First-principles data

Within DFT (LDA), orthorhombic Co1 Fe1 Ni1 Pt1 (#47) (ε_biax = -2.4% in the (010) plane) is found to have a net magnetic moment μ of 1.34 μ_B/atom. In experiments on unstrained Fe0.25Co0.25Ni0.25Pt0.25 (alloy, Fm-3m), the saturation moment per atom is 1.464 μB (magnetization isotherm at 50 K).

Within hybrid DFT (HSE06), SnO2 (P3121) is found to have a calculated band gap E_g of 3.34 eV. Measurements on SnO2 (tetragonal, P42/mnm) find a band gap of 3.6 eV.

Within vdW-DF-cx, rhombohedral In2 Pd1 (#160) (with the lattice vectors of AuIn2) is found to have an electronic density of states near the Fermi level (within about 0.2 eV) of 0.484 states/eV per atom and an avg. Fermi velocity v_F of 7.640 10⁵ m/s.

trigonal Al2 B2 N3 P1 (#156) was studied in DFT (r2SCAN), where its calculated minimum direct band gap equals 1.521 eV.